- ordered In0.6Al0.2Ga0.2Sb (#8): PBEsol bulk modulus 46 GPa
- BiAlCdTe (#160): r2SCAN hole mass (harmonic mean over directions) 0.063 m_e, shear modulus (Hill average) 19.89 GPa, Young's modulus (Hill average) 51.57 GPa, elastic constant C11 71.52 GPa, elastic constant C12 28.07 GPa
- Ir3V (#221): PBEsol (remark: without LO-TO splitting) highest zone-center phonon frequency 186 cm-1
- GaHg2AgO4 (#121): SevenNet-0 (machine-learned potential) (remark: without LO-TO splitting) highest zone-center phonon frequency 562 cm-1
- K3Cs3TeS2Se3 (#146): HSE06 highest zone-centre vibration of the computed cell 379.7 cm⁻¹
- PbZn2O4 (#227): r2SCAN (remark: without LO-TO splitting) highest zone-center phonon frequency 623 cm-1
- Al2Sr2O5 (#12): r2SCAN lowest optical phonon at the zone centre (negative if imaginary) 105.9 cm⁻¹, mean lattice thermal conductivity at 300 K 5.325 W/(m K), mean lattice thermal conductivity at 300 K with a single isotope of each element 5.334 W/(m K)
- pyrite-type ruthenium disulfide: r2SCAN calculated band gap 0.90 eV; vs measured: band gap = 1.4 eV
- SrCaZn2Cl8 (I-4), +5.4% shear strain between [001] and [110]: MACE-MPA-0+D3(BJ) (machine-learned potential) energy relative to the unstrained cell 2.341 meV/atom, shear stress 0.560 GPa
- ordered Sn0.25Si0.75 (#160): HSE06 volume 23.5 Å³/atom
- ordered FrMg0.5Zn0.5I3 (#164): r2SCAN lowest optical phonon at the zone centre (negative if imaginary) 23.71 cm⁻¹, mean electronic relative permittivity 3.655, long-wavelength refractive index (mean over directions) 1.912, birefringence (extraordinary less ordinary index) 0.041
- Zn6Ru (#225): PBEsol phonon-limited resistivity at 300 K 41.5 μΩ cm
- CoPdAg2In (P3m1), +1.6% biaxial strain in the (0001) plane: MACE-MPA-0 (machine-learned potential) lowest optical phonon at the zone centre (negative if imaginary) 68.03 cm⁻¹
- ZnAl2S4 (P-42m): DD-RSH-CAM calculated band gap 4.59 eV; vs measured: ZnAl2S4 (layered hexagonal): band gap = 4.36 eV
- α-arsenic telluride, -4.5% uniaxial strain parallel to [001]: SCAN+rVV10 volume 28.0 Å³/atom; vs measured: unstrained As2Te3 (C2/m): volume = 28.25 Å³/atom (diffraction)
- Ti6O (P-31m), +1.2% uniaxial strain along [0001]: GFN1-xTB (tight binding) energy relative to the unstrained cell 1.657 meV/atom, uniaxial stress, positive in tension 2.062 GPa
- Nb9Fe2Ru (C2/m), +2% biaxial strain in the (001) plane, other dimensions held: SevenNet-0 (machine-learned potential) (remark: without LO-TO splitting) highest zone-center phonon frequency 175 cm-1
- CaSbNO2 (Ima2): r2SCAN mean electron effective mass 0.43 m_e
- PtIrW2 (#25): HSE06 density of states within about 0.2 eV of the Fermi level 0.366 states/eV per atom, mean Fermi velocity 6.522 10⁵ m/s
- RuMo (#187): PET-MAD-S 1.6 (machine-learned potential) volume 14.6 Å³/atom
- PtCuAl6 (P4/mmm): EAM (force field) elastic constant C44 58.62 GPa, Poisson's ratio (Hill average) 0.301, longitudinal speed of sound in a polycrystal 5.330 km/s, transverse speed of sound in a polycrystal 2.843 km/s, elastic Debye temperature 381.5 K
- TaRb2CsTe4 (#121): optB88-vdW hole mass (harmonic mean over directions) 0.837 m_e
- aluminum monotelluride (#225): HSE06 (remark: without LO-TO splitting) highest zone-center phonon frequency 133 cm-1
- cadmium cyanamide (#166), shear strain of +1.5% between the [0001] and [11-20] directions: HSE06 calculated band gap 3.60 eV